Simulation summary

compound, symmetry, experiment, method, remark, result
LiHgGaF6, P-31c, -, DFT (r2SCAN), -, ⟨q_Bader⟩(Li) 0.92 e; ⟨q_Bader⟩(Hg) 1.41 e; ⟨q_Bader⟩(Ga) 2.20 e; ⟨q_Bader⟩(F) -0.75 e
Li8N2Po, I4_1md, -, DFT (r2SCAN), -, electron density-of-states effective mass 0.27 m_e; electron effective density of states (Nc) at room temperature 3.5e+18 per cm³; CB1–CB2 separation 0.97 eV; effective mass of a hole (m*h) 1.9 m_e; density-of-states mass md* for holes 3.0 m_e; effective density of states at the valence band edge at room temperature 1.3e+20 per cm³
AgCuO2, C2/m, bulk modulus = 118.2 GPa (high-pressure X-ray powder diffraction to 36 GPa), DFT (r2SCAN), -, compression modulus 65 GPa
NiF2, Pbcn, -, r2SCAN+U, -, effective mass of electrons along the crystallographic b axis 4.1 m_e; me*[100] 4.2 m_e; effective mass of electrons along the crystallographic c axis 7.3 m_e
TiNi10B3, Fm-3m, -, DFT (r2SCAN), -, electric field gradient Vzz at Ti 0.00 ×10²¹ V/m²; electric field gradient Vzz at B 0.04 ×10²¹ V/m²; asymmetry parameter η of the B EFG tensor 0.00; unsigned quadrupole coupling constant (QCC) of B 0.043 MHz; frequency of the uppermost B NQR line 0.022 MHz
CaBr2·6H2O, P321, -, GW (G0W0 from r2SCAN), -, computed direct band gap 7.13 eV; QP weight at the VBM 0.82; Z(CBM) 0.87; computed band gap with SOC 7.10 eV; computed Eg^dir (with SOC) 7.10 eV
CaLa3Y3Se8, R-3m, -, r2SCAN+rVV10, -, elastic stiffness C11 117 GPa; elastic stiffness C12 35.8 GPa; elastic stiffness C13 53.2 GPa; elastic stiffness C33 101 GPa; elastic stiffness C44 57.1 GPa; elastic stiffness C14 -23.9 GPa
BaV2F12, C2, -, r2SCAN+rVV10, -, G-modulus 6.1 GPa; Young modulus 16.9 GPa; negative ratio of transverse to axial strain 0.37; ρ 3.69 g/cc; bulk modulus (K) 22.0 GPa; elastic anisotropy (universal index) 14
3R-CuRhO2, -, -, DFT (r2SCAN), -, G-modulus 48.7 GPa; Young modulus 134 GPa; negative ratio of transverse to axial strain 0.38; ρ 7.04 g/cc; bulk modulus (K) 173 GPa; elastic anisotropy (universal index) 1.8
BeZnSi2P4, I-4, -, DFT (r2SCAN), -, mean Bader atomic volume of beryllium 2.4 Å^3; mean Bader atomic volume of zinc 13.8 Å^3; mean Bader atomic volume of silicon 8.6 Å^3; mean Bader atomic volume of phosphorus 27.2 Å^3
Mg2TiTa2O8, C2/c, -, r2SCAN+U, -, mean Bader atomic volume of magnesium 4.7 Å^3; mean Bader atomic volume of titanium 10.2 Å^3; mean Bader atomic volume of tantalum 9.4 Å^3; mean Bader atomic volume of oxygen 13.8 Å^3
Mg3IrGa3Ge2, P-62m, -, DFT (r2SCAN), -, mean Bader atomic volume of magnesium 6.3 Å^3; mean Bader atomic volume of iridium 27.5 Å^3; mean Bader atomic volume of gallium 16.9 Å^3; mean Bader atomic volume of germanium 30.2 Å^3
TaAu4Zn5, P4/mmm, -, DFT (r2SCAN), -, plasma energy 6.30 eV; rms band velocity at the Fermi level 9.19 ×10⁵ m/s; figure of merit ρ0λ 11.9 ×10⁻¹⁶ Ω m²; smallest intraband plasma frequency 5.70 eV; largest principal value of ωp 6.58 eV; ρ × λ (best axis) 11.0 ×10⁻¹⁶ Ω m²
ScTaNi2Sn2, R3m, -, DFT (r2SCAN), -, Sc 3d PDOS per atom integrated over occupied states 1.9; centroid of the occupied Sc 3d PDOS (E_VBM = 0) -1.82 eV; Ta 5d PDOS per atom integrated over occupied states 4.0; centroid of the occupied Ta 5d PDOS (E_VBM = 0) -2.33 eV; Ni 3d PDOS per atom integrated over occupied states 8.8; centroid of the occupied Ni 3d PDOS (E_VBM = 0) -2.28 eV
Ca6AgAl2, Immm, -, DFT (r2SCAN), -, formation enthalpy -0.14 eV per atom
La2Mg4NiRu, Amm2, -, DFT (r2SCAN), "metallic, and in good metals electrons carry most of the heat", B/G ratio 2.83; longitudinal sound velocity 3.94 km s⁻¹; shear sound velocity 1.93 km s⁻¹; Debye sound velocity vD 2.17 km s⁻¹; Debye temperature θD 228 K; glass limit of κ_lat 0.54 W/(m K)
W2MoTe2S4, P3m1, -, r2SCAN+rVV10, -, mean atomic volume 20.9 Å³ per atom
C22H26N4O4, P-1, -, r2SCAN+rVV10, -, H–O nearest-neighbor distance 1.04 Å; C–H nearest-neighbor distance 1.08 Å; C–O nearest-neighbor distance 1.22 Å; C–N nearest-neighbor distance 1.32 Å; C–C nearest-neighbor distance 1.37 Å
C4H16B2N2, P-1, -, r2SCAN+rVV10, -, ΔE_hull 228 meV per atom; energy of cohesion 3.99 eV per atom; ρ 1.04 g/cc
Ti4Pd2Zn, R-3m, -, DFT (r2SCAN), -, unsigned quadrupole coupling constant (QCC) of Zn 0.706 MHz; frequency of the uppermost Zn NQR line 0.212 MHz
AgS2O7, P-1, -, DFT (r2SCAN), -, elastic stiffness C24 5.7 GPa; elastic stiffness C25 2.6 GPa; elastic stiffness C26 -5.0 GPa; elastic stiffness C34 6.1 GPa; elastic stiffness C35 -3.1 GPa; elastic stiffness C36 -8.0 GPa
Cs3Sc2Br9, P6_3/mmc, -, r2SCAN+rVV10, -, Sc–Br nearest-neighbor distance 2.54 Å; Cs–Br nearest-neighbor distance 3.81 Å
CaAl, Cmcm, -, DFT (r2SCAN), -, (ρλ)_max (worst transport axis) 41.1 ×10⁻¹⁶ Ω m²
ScZrNiSi2, C2/m, -, DFT (r2SCAN), -, unscreened Drude plasma frequency ħω_p 2.94 eV; lowest unscreened intraband plasma energy over electric-field directions 2.73 eV; lowest-energy plasmon 17.55 eV; solar absorptance of an opaque sample 49 %; fraction of daylight transmitted by a 10-nm-thick film 26 %; spectral width of the indefinite-permittivity range 0.00 eV